DFT results

EAM (force field) predicts that CuAl5 (No. 10) has a lowest optical phonon at the zone centre (negative if imaginary) of 129.9 cm⁻¹. HSE06 predicts that the (010) surface of Mg2ZnO3 (Immm) (4.3 Å film) has a calculated smallest direct gap of 3.752 eV. PBE gives a neutral C vacancy (site 1 of 3) in Ta3Nb2C5 (C2/m) (30-atom cell, from the pure elements) (remark: doubtful: it includes the strain energy of another functional's geometry) a formation energy of 0.37 eV. PET-MAD-S 1.6 (machine-learned potential) gives CdZnSSe(11-20) surface (No. 160) (8.1 Å thick layer) a surface energy of 0.43 J/m². LDA gives SrPbTi2O6 (I-42m) a volume of 11.6 Å³ per atom. PBEsol predicts that a neutral Sn-on-Ge antisite in Sn2GeSi5 (No. 160) (supercell size: 32 atoms) has a mean outward shift of the defect site's first shell of neighbours of 0.113 Å and a largest shift of a host atom of 0.113 Å. PBE gives the (11-20) surface of PtSeTe (P3m1) (5.9 Å film) a surface energy of 0.67 J/m². PBE gives cubic BaZrO3 a static dielectric constant of 65.6. When it is measured, the static permittivity is 40 (cubic perovskite, ceramic, 10 K, dielectric spectroscopy). WC predicts that a (10-10) thin film of PdTe2 (thickness ≈ 11 Å, Se substituted for the outermost Te) has a density of states within about 0.2 eV of the Fermi level of 0.525 states/eV per atom. PBE gives a substitutional Bi impurity at the Ge site in Si2CGe (No. 115) (1 out of 8) a density of states within about 0.4 eV of the Fermi level of 0.256 states/eV per atom. PBE predicts that Mg4Sn2SiGeN8 (No. 1) (remark: doubtful: it includes the strain energy of another functional's geometry) has an energy of mixing from Mg2SnGeN4 and Mg2SnSiN4 in the Pc structure of 0.126 meV/atom. PBE predicts that a neutral Pb-on-Cd antisite in Na2CdPb (F-43m) (32-atom cell, from the pure elements) has a formation energy of 0.29 eV. PBE predicts that Ti3TaSi8 (No. 38) has a density of states within about 0.4 eV of the Fermi level of 0.353 states/eV per atom. r2SCAN+rVV10 predicts that Cs2SiF6(110) surface (No. 225) (12.5 Å thick layer) has a surface energy of 0.26 J/m². optB88-vdW predicts that IrNi3(11-20) surface (No. 166) (6.5 Å thick layer) (remark: doubtful: it includes the strain energy of another functional's geometry) has a surface energy of 2.69 J/m². PBE predicts that MnFe2(010) surface (No. 65) (8.0 Å thick layer) has a mean distance to the nearest neighbour of 2.397 Å, a distance between the film's outermost nuclei of 6.005 Å and a shortest distance between two atoms of 2.305 Å.